{"formula": "Zn4S2SeTe", "sg": "P3m1", "xc": "TPSS", "theoretical E_g [eV]": 0.47}
{"formula": "In2Mg2S3Te2", "sg": "P-3m1", "xc": "HSE06+D3", "theoretical E_g [eV]": 2.01}
{"formula": "IrAg2Br6", "sg": "Fm-3m", "xc": "DFT (LDA)", "density of states within about 0.2 eV of the Fermi energy [states/eV per atom]": 0.695}
{"formula": "PtSnHfTe6", "sg": "Cm", "xc": "DFT-PBEsol", "atomic volume [Å3/atom]": 28.4}
{"formula": "MnCo3", "sg": "P-6m2", "case": "on the lattice of WCo3", "measured": "unstrained Co0.75Mn0.25 (alloy, Fm-3m): saturation moment per atom 0.5 μB (magnetisation)", "xc": "r2SCAN+SOC", "net spin moment [μB/atom]": 2.22}
{"formula": "ReCrO6", "sg": "P4/mmm", "case": "lattice parameters set to CrMoO6 values", "xc": "DFT-r2SCAN", "mean nearest-neighbour (NN) spacing [Å]": 1.848, "average distance from the Re site to its 6 nearest neighbors [Å]": 1.850}
{"formula": "Cd4Ni3", "sg": "R-3m", "xc": "MACE-MPA-0 (machine-learned potential)", "VRH shear modulus G [GPa]": 16.85, "E_VRH [GPa]": 46.74, "single-crystal elastic constant C11 [GPa]": 90.45, "single-crystal elastic constant C12 [GPa]": 64.34, "single-crystal elastic constant C13 [GPa]": 56.80, "single-crystal elastic constant C33 [GPa]": 85.91}
{"formula": "Ni5Ag2", "sg": "I4/mmm", "xc": "DFT-HSE06", "remark": "doubtful: the cell isn't fully relaxed", "net spin moment [μB/atom]": 0.62}